Q: What does GGA-PBEsol give for In5AlAs6 (Cm)?
A: The volume is 27 Å³ per atom.

Task: estimate the GGA-PBEsol result for Al4GeO8(001) surface (C2/m) (film thickness 22.7 Å).
Answer: ionization potential 6.7 eV

Task: estimate the rev-vdW-DF2 result for I_Se in TiZrS3Se (P3m1) (1 out of 4).
Answer: substitution energy -0.2 eV

Experimentally, GaN (F-43m) has a = 4.52 Å (3C, 298 K) and a density of 6.095 g/cm³ (zincblende).
Q: What does GGA-PBEsol give for zinc-blende GaN (F-43m)?
A: The lattice constant a is 4.497 Å, the density is 6.117 g/cm³, the mean distance to the nearest neighbour is 1.947 Å and the mean distance from Ga to its 4 nearest neighbours is 1.947 Å.

Q: What does GGA-PBE give for TiSiC2(11-20) surface (P6_3mc) (film thickness 8.1 Å)?
A: The calculated smallest direct gap is 0.618 eV.

Q: What does LDA give for Vac_In^0 (site 2 of 4) in Ga3In4P6As (Cm) (28-atom simulation cell, with respect to the elemental phases) (remark: doubtful: it includes the strain energy of another functional's geometry)?
A: The formation energy is 4.3 eV.

Q: What does GGA-PBE give for a (010)-cut slab of NiIrSi2 (~12 Å thick, indexed on the ordered crystal's axes)?
A: The work function is 4.7 eV.

Task: estimate the GGA-PBEsol result for ZnHgSSe (R3m) (remark: doubtful: the gap is so narrow that the bands may be inverted).
Answer: hole mass (harmonic mean over directions) 0.079 m_e

Task: estimate the GGA-PBEsol result for Vac_Ga^0 (site 3 of 5) in Ga5As4Sb (Cm) (supercell of 30 atoms) (remark: doubtful: the moment doesn't fit the electron count, so bands are partly filled on this k-mesh).
Answer: net spin moment of the cell 0.556 μB and largest spin moment on one atom 0.051 μB

Q: What does GGA-PBE give for the (010) surface of RhPtO4 (Cmmm) (12.8 Å film)?
A: The density of states within about 0.2 eV of the Fermi level is 0.606 states/eV per atom.

Task: estimate the PBE+D3(BJ) result for a freestanding sheet of VMoS4 (Pmmn) (layer count 1).
Answer: formation energy -0.9 eV per atom

Q: What does GGA-PBEsol give for the (11-20) surface of ZnSiP2 (P3m1) (7.5 Å film)?
A: The electron affinity is 4.7 eV.

Task: estimate the GGA-PBEsol result for the (100) surface of LiGaO2 (Pna21) (8.1 Å film).
Answer: ionization potential 5.8 eV

Task: estimate the rSCAN result for a (010)-cut slab of ZrHfO4 (~10 Å thick, indexed on the ordered crystal's axes).
Answer: electron affinity 3.7 eV

Task: estimate the HSE06 result for the (11-20) surface of PbSnSe2 (R-3m) (4.3 Å film).
Answer: calculated smallest direct gap 1.931 eV

Q: What does MACE-MPA-0 (machine-learned potential) give for SnGe2SiO8 (C2) (remark: doubtful: the cell and its end members may not have kept one structure)?
A: The energy of mixing from Ge3SiO8 and Sn3SiO8 in the C2 structure is 25.6 meV/atom.

Task: estimate the GGA-PBEsol result for Ga2NP(11-20) surface (R3m) (film thickness 3.5 Å).
Answer: ionization potential 5.7 eV

Q: What does PBE+D3(BJ) give for Te_Se in HfSSe (P-6m2) (1 out of 8) (remark: doubtful: the average over energy may be far from the value at the Fermi level itself, and can even change the other way)?
A: The density of states within about 0.4 eV of the Fermi level is 0.273 states/eV per atom.

Measurements on undoped GeO2 (rutile, P42/mnm) find a band gap of 4.68 eV (10 K, optical absorption).
Task: estimate the PW91 result for a neutral Li interstitial in rutile GeO2 (P42/mnm) (24-atom cell).
Answer: calculated widest gap near the Fermi level 1.799 eV and calculated gap between filled and empty levels 0.000 eV

Task: estimate the LDA result for Al2CuNi(110) surface (P4/mmm) (film thickness 4.1 Å).
Answer: density of states within about 0.2 eV of the Fermi level 0.347 states/eV per atom

Q: What does LDA give for tetragonal HfSrO3 (I4/mcm)?
A: The mean electron effective mass is 0.62 electron masses.

Q: What does PBEsol+D3 give for Vac_F^0 in K3CO3F (R-3c) (32-atom simulation cell, with respect to the elemental phases) (remark: doubtful: it includes the strain energy of another functional's geometry)?
A: The formation energy is 6.8 eV.

Q: What does r²SCAN give for AlIn3N4 (Pm-3m) (remark: doubtful: it includes the strain energy of another functional's geometry)?
A: The energy of mixing from AlN and InN in the Fm-3m structure is 208.9 meV/atom.

Q: What does HSEsol give for Ag_Si in GeSiO4 (Cmmm) (1 out of 4) (remark: doubtful: a missing or small moment may come from starting with too little spin, or none)?
A: The calculated widest gap near the Fermi level is 1.979 eV, the calculated gap between filled and empty levels is 0.000 eV, the net spin moment of the cell is 0.000 μB and the largest spin moment on one atom is 0.000 μB.

Q: What does GGA-PBE give for H_O in BiTaK2O6 (Fm-3m) (1 out of 18)?
A: The lattice constant a is 8.315 Å, the mean distance from the doped site to its 2 nearest neighbours is 2.124 Å and the change in volume per atom is 2.373 %.

Q: What does GGA-PBE give for TiTaO4 (Cmmm)?
A: The net magnetic moment is 0.1 μB per atom.

Q: What does LDA give for Ni3Fe2Mn(001) surface (P2/m) (film thickness 18.2 Å)?
A: The work function is 5.0 eV.

Q: What does rSCAN give for Al2AsP(11-20) surface (P3m1) (film thickness 3.9 Å)?
A: The calculated smallest direct gap is 2.573 eV.

Q: What does PET-MAD-S 1.6 (machine-learned potential) give for Ti3CN2 (Cmmm)?
A: The volume is 10 Å³ per atom.

Experimentally, SrF2 (fluorite, Fm-3m) has a surface energy of 0.356 J/m² (controlled cleavage).
Q: What does LDA give for fluorite SrF2(110) surface (Fm-3m) (film thickness 6.0 Å)?
A: The surface energy is 0.7 J/m².

Task: estimate the AM05 result for MoTa3 (P4/mmm).
Answer: calculated band gap 0.0 eV

Q: What does GGA-PBE give for N_O in spinel Ga2CdO4 (12.5% N-doped)?
A: The net spin moment of the cell is 1 μB and the largest spin moment on one atom is 0.216 μB.